Formula, Space group, System, Method, Remark, Result, lab value
hexagonal mercuric telluride (HgTe), No. 194, -, PBE+D3, -, mean carrier speed at the Fermi energy 2.579 10⁵ m/s, -
monoclinic YScTa₂O₈ (yttrium scandium tantalum oxide), No. 3, +1.6% isotropic strain within the (001) plane, GLLB-SC, doubtful, directionally averaged hole effective mass (harmonic mean) 2.997 m0, -
orthorhombic Ca₂TiSnO₆ (calcium titanium tin oxide), No. 25, -, SevenNet-l3i5 (machine-learned potential), without LO-TO splitting, highest phonon wavenumber at q = 0 (without LO–TO splitting) 751 cm^-1, -
monoclinic intermetallic Pb₃Sn, No. 12, -, GGA-PBEsol, without LO-TO splitting, highest phonon wavenumber at q = 0 (without LO–TO splitting) 95 cm^-1, -
rhombohedral B₂NP, No. 160, +0.75% isotropic strain within the (0001) plane, GGA-PBE, without LO-TO splitting, highest phonon wavenumber at q = 0 (without LO–TO splitting) 966 cm^-1, -
tetragonal YSc₂In₂N₅ (yttrium scandium indium nitride), No. 107, -, revTPSS, doubtful: it includes the strain energy of another functional's geometry, heat of formation -1.02 eV per atom, -
monoclinic Y₃Sc₂InN₆ (yttrium scandium indium nitride), No. 8, -0.75% isotropic strain within the (010) plane, LDA, -, CBM effective mass 0.32 m0, -
beta′-AgZn, No. 221, "+2% strain along [111], no Poisson relaxation", PBE+SOC, -, calculated energy band gap 0.00 eV, "unstrained AgZn (phase not stated): band gap 0 eV (metallic, no gap)"
pyrite-type SnO2, Pa-3, -, GGA-PBEsol, -, Hill-averaged shear modulus GH 105.4 GPa; isotropic Young's modulus in the Voigt–Reuss–Hill (VRH) scheme 271.1 GPa; elastic stiffness coefficient c11 343.9 GPa; elastic stiffness coefficient c12 145.6 GPa; elastic stiffness coefficient c44 109.7 GPa; Poisson's ratio νH in the Hill approximation 0.287, "SnO2 (P42/mnm): Young's modulus 263 GPa (298 K), Poisson's ratio 0.29 (single crystal, Voigt-Reuss-Hill average of ultrasonic elastic constants); SnO2 (rutile, P42/mnm): shear modulus 101.8 GPa"
tetragonal AgPdMn₂As₂ (silver palladium manganese arsenide), No. 115, -, GGA-PBEsol, not the ground state, magnetization M 1.34 Bohr magnetons per atom, -
trigonal intermetallic ZnAl₂, No. 164, -, r²SCAN, -, density of states within about 0.2 eV of the Fermi energy 0.328 states/eV per atom; mean carrier speed at the Fermi energy 13.35 10⁵ m/s, -
rhombohedral In₅NP₂As₂, No. 160, -, MACE-MPA-0 (machine-learned potential), -, elastic stiffness coefficient c44 20.61 GPa; Poisson's ratio νH in the Hill approximation 0.337; Vickers hardness HV from an empirical formula 3.639 GPa; longitudinal sound speed in the polycrystalline material 4.331 km s⁻¹; vt (polycrystal) 2.148 km s⁻¹; elastic Debye temperature θD 244.1 K, -
trigonal gadolinium aluminate (GdAlO₃), No. 156, -, SevenNet-0 (machine-learned potential), -, elastic stiffness coefficient c44 38.61 GPa; Poisson's ratio νH in the Hill approximation 0.280; longitudinal sound speed in the polycrystalline material 3.617 km s⁻¹; vt (polycrystal) 1.998 km s⁻¹; elastic Debye temperature θD 283.6 K, "GdAlO3 (perovskite structure, Pnma): longitudinal speed of sound 6.75 km/s (polycrystal), transverse speed of sound 4.01 km/s (polycrystal)"
monoclinic TiNb₂N₃ (titanium niobium nitride), No. 12, Immm configuration, GGA-PBE, -, mean atomic volume 10.4 Å3/atom, -
trigonal Sn₂GeSe₃, No. 164, -, PET-MAD-S 1.6 (machine-learned potential), -, mean atomic volume 25.7 Å3/atom, -
lonsdaleite (C), P63/mmc, +2% biaxial strain in the (0001) plane, GGA-PBEsol, -, directionally averaged hole effective mass (harmonic mean) 0.454 m0; mean in-plane stress (negative in compression) 24.25 GPa, "unstrained C (diamond, Fd-3m): hole mass 0.75 m_e (Hall effective mass)"
orthorhombic BaCoF₄ (barium cobalt fluoride), No. 36, +0.5% isotropic strain within the (001) plane, LDA, -, magnetization M 0.50 Bohr magnetons per atom, -
alpha-lead monoxide, -, -, LDA+U, -, calculated energy band gap 1.23 eV, "band gap 1.92 eV (α-PbO litharge, tetragonal)"
tetragonal HgZnSiSe₂S₂, No. 81, -1.5% isotropic strain within the (110) plane, GGA-PBEsol, -, lattice parameter c 11.16 Å; volumetric mass density 5.503 g/cm3; average distance from each atom to its closest neighbor 2.286 Å; shortest Se nearest-neighbour distance 2.286 Å; d_max from Se to its first coordination shell 2.626 Å; lattice strain Δd/d0 of the (110) planes 0.769 %, -
orthorhombic ordered NaCl₀.₅I₀.₅, No. 38, lattice fixed to that of In₂ClI, GGA-PBE, -, calculated energy band gap 3.18 eV, -
rhombohedral BFO, -, -, GGA-PBEsol, not the ground state, density of states within about 0.2 eV of the Fermi energy 0.592 states/eV per atom; spin polarization ratio near the Fermi energy -56.31 %; largest local magnetic moment (spin contribution) 3.297 μ_B, "ordered moment 4.11 μB (rhombohedrally distorted perovskite, single crystal, for Fe)"
tetragonal intermetallic Ti₂TaNi₂Al₁₁, No. 99, +3% isotropic strain within the (100) plane, GGA-PBE, -, calculated energy band gap 0.00 eV, -
cubic iron palladium (FePd), No. 221, -, GGA-PBE, not the ground state, mean atomic volume 14.2 Å3/atom, -
trigonal magnesium tin nitride (MgSnN₂), No. 156, -1.6% isotropic strain within the (112̄0) plane, GGA-PBE, -, lattice parameter a 3.422 Å; lattice parameter c 5.506 Å; volumetric mass density 5.015 g/cm3; average distance from each atom to its closest neighbor 2.052 Å; shortest N nearest-neighbour distance 2.005 Å; d_max from N to its first coordination shell 2.151 Å, -
c-boron phosphide, -, -, PBE+SOC, -, CBM effective mass 0.31 m0, "electron mass 0.67 m_e (zincblende, 300 K)"
hexagonal MgCu₂VO₄ (magnesium copper vanadium oxide), No. 187, "-1.5% equibiaxial strain in (0001), other strain components zero", PET-OMAD-S (machine-learned potential), -, E(ε) − E(0) 5.852 meV/atom; mean in-plane stress (negative in compression) -5.969 GPa, -
tetragonal W₄N₃ (tungsten nitride), No. 139, -, LDA, -, density of states within about 0.2 eV of the Fermi energy 0.683 states/eV per atom, -
Sb₂Se₂Te, -, "two-dimensional crystal, under an in-plane biaxial strain of +1.5%", GGA-PBE, doubtful, electron affinity (EA) 5.07 eV, -
Sr2NiSi2O7, P-421m, -, PBE+U, -, mean atomic volume 14.2 Å3/atom, -
trigonal ZnHgAsBr, No. 156, -, SevenNet-l3i5 (machine-learned potential), without LO-TO splitting, highest phonon wavenumber at q = 0 (without LO–TO splitting) 217 cm^-1, -
rhombohedral Ti₆Mn₂BC₄, No. 166, -, GGA-PBE, -, lattice parameter a 6.084 Å; lattice parameter c 14.76 Å, -
rhombohedral ordered Hg₃P₀.₅As₁.₅, No. 166, -, GGA-PBEsol, doubtful, average distance from each atom to its closest neighbor 2.680 Å, -